P substituting for Se (site 3 of 4) in TiMo3Se8 [Pmm2] (1 out of 16) was studied in rVV10, where its mean density of states in a window of roughly ±0.4 eV centred on EF equals 0.515 states/eV per atom.
Within r2SCAN meta-GGA, the (010) surface of Cd5S3Se2 [Imm2] (10.5 Å film) is found to have an E_surf of 0.38 J/m^2.
Within HSE06 hybrid DFT, Mg6In2Ga [P-62m] (remark: doubtful: it includes the strain energy of another functional's geometry) is found to have an E_form of -0.13 eV atom⁻¹.
Within r2SCAN+SOC, Hf substituting for Zr (6-fold site) in Zr3W3Al2C4 [P-3m1] (1 out of 12) is found to have a mean density of states in a window of roughly ±0.4 eV centred on EF of 0.351 states/eV per atom.
Mg substituting for Sn in pyrite-type stannic oxide (1 out of 16) was studied in r2SCAN meta-GGA, where its lattice parameter along the a axis equals 5.100 Å, its ⟨dNN⟩ (dopant site, 6-fold coordination) equals 2.101 Å and its relative change in volume per atom equals -0.063 %.
Within DFT (PBEsol), a neutral Hf-on-Zr antisite in HfZrGe2 [R-3m] (28-atom cell, from the pure elements) is found to have a formation energy E_f of 0.33 eV.
A neutral Fe vacancy in ScFe4Si2 [P42/mnm] (28-atom cell) was studied in HSE06 hybrid DFT, where its mean density of states in a window of roughly ±0.4 eV centred on EF equals 0.433 states/eV per atom, its spin polarisation in the vicinity of the Fermi level equals -22.68 %, its total spin moment ms of the cell equals 37.33 μB and its max. atomic spin moment ms equals 2.825 μB.
A neutral Sb vacancy (site 4 of 4) in Ga2AsSb [P1] (48-atom supercell, elemental reference states) was studied in r2SCAN meta-GGA (remark: doubtful), where its formation energy E_f equals 2.70 eV.
Li2BaSrSb2 [P-3m1] was studied in DFT-LDA (remark: doubtful), where its mean electronic dielectric constant ε∞ equals 10.64 and its long-wavelength refractive index n∞ averaged over polarisation directions equals 3.262.
The (100) surface plane of FeCoPd2 [I4/mmm] (7.5 Å slab) was studied in r2SCAN meta-GGA, where its net spin moment equals 1.50 μB per atom.
B19 MoPt was studied in DFT (PBEsol), where its lattice parameter along the a axis equals 4.455 Å, its b equals 2.718 Å, its c-axis lattice parameter equals 4.913 Å, its D_calc equals 16.25 g/cc, its average nearest-neighbor distance ⟨dNN⟩ equals 2.718 Å and its min. internuclear distance equals 2.718 Å. Experimentally, it has a = 4.475, b = 2.729, c = 4.914 Å (on the paper's own axes). Experimentally, MoPt (phase not stated) has a density of 15.7 g/cm³ (approximate).
HfMo11Ge4 [Immm] (close dopant pair) was studied in HSE06 hybrid DFT (remark: doubtful: it includes the strain energy of another functional's geometry), where its pair interaction energy (negative = attractive) equals 0.466 eV.
Nb substituting for Cu in copper(I) tetracyanoborate (CuBC4N4) [P-43m] (1 out of 4) was studied in HSE06 hybrid DFT, where its calculated largest gap near EF equals 2.167 eV and its calculated energy separation between the highest filled and lowest empty states equals 1.608 eV.
Sc2IrCo [P4/mmm] was studied in PBEsol+DMFT, where its maximum PM-phase persistent d-shell moment equals 0.350 μB and its largest instantaneous d-electron local moment equals 1.462 μB.
Within r2SCAN+rVV10, the (001) surface plane of SrPS4 [P-1] (14.9 Å slab) is found to have an E_surf of 0.34 J/m^2.
Within DFT (PBEsol), the (110) surface of MgRuGa [I4mm] (13.5 Å film) is found to have a work function φ of 4.25 eV.
Al5As2Sb3 [R3m] was studied in r2SCAN meta-GGA, where its mh* (harmonic average over directions) equals 0.256 m₀.
TlBi2Cl7 [P-1] was studied in HISS+SOC, where its calculated largest gap near EF equals 3.933 eV and its calculated energy separation between the highest filled and lowest empty states equals 3.933 eV.
Within r2SCAN meta-GGA, SrPbTa2O7 [C2] is found to have an E_form of -2.83 eV atom⁻¹.
Within HSE06 hybrid DFT, the (110) surface plane of Co2GaAl [Fm-3m] (10.0 Å slab) is found to have a mean density of states in a window of roughly ±0.2 eV centred on EF of 0.360 states/eV per atom.
Ca4Zn2Cd2AsP3 [Pm] was studied in r2SCAN meta-GGA, where its energy of mixing ΔE_mix (reference states: Ca2ZnCdP2 and Ca2ZnCdAs2, both in space group P2/m) equals 0.276 meV atom⁻¹.
YScSb2 [Pmmn] was studied in PET-MAD-S 1.6 (machine-learned potential) (remark: without LO-TO splitting), where its highest optical phonon frequency at Γ equals 203 cm⁻¹.
Within r2SCAN meta-GGA, a neutral Sn-on-In antisite in Au2InSn3 [P-6m2] (calculated in a cell of 36 atoms) is found to have a mean outward relaxation of the nearest neighbours around the defect of 0.014 Å and a largest displacement magnitude among host-lattice atoms of 0.082 Å.
Within DFT (PBEsol), a neutral Zn vacancy (site 5 of 5) in MgZn5S5Se [P3m1] (36-atom supercell, elemental reference states) is found to have a formation energy E_f of 4.20 eV.
InZrF5 [Cm] was studied in DFT (PBEsol), where its D_calc equals 3.389 g/cc, its average nearest-neighbor distance ⟨dNN⟩ equals 2.086 Å and its average nearest-neighbor distance around Zr (CN = 6) equals 2.020 Å.
Within HSE12s, the (11-20) surface of PbMn2O6 [P-31m] (4.9 Å film) (remark: not the ground state) is found to have a max. atomic spin moment ms of 2.107 μB.
Within LAK, a neutral Ge vacancy (site 2 of 2) in LuGe2TaO8 [I-4] (24-atom cell) (remark: doubtful) is found to have a calculated largest gap near EF of 2.240 eV.
Within DFT-LDA, neutral interstitial Ti in TiVInC [P63mc] (calculated in a cell of 32 atoms) is found to have a mean density of states in a window of roughly ±0.4 eV centred on EF of 0.588 states/eV per atom.
A neutral Mo-on-W antisite (site 1 of 2) in NbW4MoC6 [P-6m2] (48-atom supercell, elemental reference states) was studied in SG4 (remark: doubtful: it includes the strain energy of another functional's geometry), where its formation energy E_f equals 0.03 eV.
Within HSE06 hybrid DFT, As substituting for P (site 2 of 4) in SrP3 [C2/m] (1 out of 24) is found to have a calculated largest gap near EF of 0.922 eV and a calculated energy separation between the highest filled and lowest empty states of 0.922 eV.
A neutral C vacancy (site 2 of 3) in Zr4NbC5 [R-3m] (30-atom supercell, elemental reference states) was studied in DFT (PBEsol), where its formation energy E_f equals 0.89 eV.
Within HSE06 hybrid DFT, a (010) film of ScZrZn2 (about 14 Å thick ({110} on the underlying cubic axes), with Li for the outermost Sc) is found to have a calculated band gap of 0.00 eV.